First-principles data

SrAl2SnO6 (Imm2); MACE-MPA-0 (machine-learned potential); volume 10.9 Å³/atom
Li2TaNbO6 (R-3), +2.4% uniaxial strain along [0001]; DFT (LDA); volume 10.3 Å³/atom
alpha-zinc orthovanadate, +1.6% biaxial strain in the (100) plane; DFT-r2SCAN; volume 11.3 Å³/atom
V6GaSi (Pm-3); MACE-MPA-0 (machine-learned potential); volume 13.1 Å³/atom
M'-type yttrium tantalate, +0.5% uniaxial strain along [010]; PET-OMAD-S (machine-learned potential); volume 12.1 Å³/atom [experimental value: unstrained YTaO4 (P2/c): volume 12.22 Å³/atom (diffraction)]
Sn2CGe (P-4m2); DFT-r2SCAN; volume 21.9 Å³/atom
AgTe2Se (I4/mmm), -1.5% uniaxial strain along [001]; WC; volume 25.4 Å³/atom
MnFe4 (I4/mmm), +1% biaxial strain in the (001) plane; CHGNet 0.3.0 (machine-learned potential) (remark: doubtful: it relaxed to a cell whose proportions differ from the given one's by over 8%); volume 10.8 Å³/atom